{"formula": "ordered Mo0.5W0.5O3", "sg": "#99", "xc": "PBE0", "remark": "doubtful: it includes the strain energy of another functional's geometry", "energy of mixing from WO3 and MoO3 in the P4/nmm structure [meV/atom]": 3.104}
{"formula": "BaClH", "sg": "#129", "case": "(1 0 0) slab, 10.9 Å thin film", "xc": "GGA-PBEsol", "ionization potential [eV]": 4.6}
{"formula": "ordered Sn0.5Ge0.5Te", "sg": "#160", "case": "(11-20) slab, 10.7 Å thin film", "xc": "GGA-PBE", "electron affinity [eV]": 3.9}
{"formula": "Ba4Cl3F4I", "sg": "#107", "xc": "GGA-PBE", "remark": "doubtful: it includes the strain energy of another functional's geometry", "energy of mixing from BaFI and BaFCl in the P4/nmm structure [meV/atom]": 25.69}
{"formula": "cubic O3SrTi", "sg": "#221", "expt.": "band gap = 3.2 eV (powder, photoelectrochemical photocurrent spectrum)", "xc": "GW (G₀W₀@PBE)", "calculated band gap [eV]": 3.3}
{"formula": "CGe2Si", "sg": "#156", "case": "Al incorporated on the Si sublattice, 1-in-9 replacement", "xc": "GGA-PBEsol", "substitution energy [eV]": 0.2}
{"formula": "Al4O8Si", "sg": "#12", "case": "(0 0 1) slab, 22.1 Å thin film", "xc": "GGA-PBEsol", "surface energy [J/m²]": 1.9}
{"formula": "MoSSe", "sg": "#12", "case": "2D form, 1L", "xc": "SevenNet-0+D3(BJ) (machine-learned potential)", "cleavage energy [J/m²]": 0.5}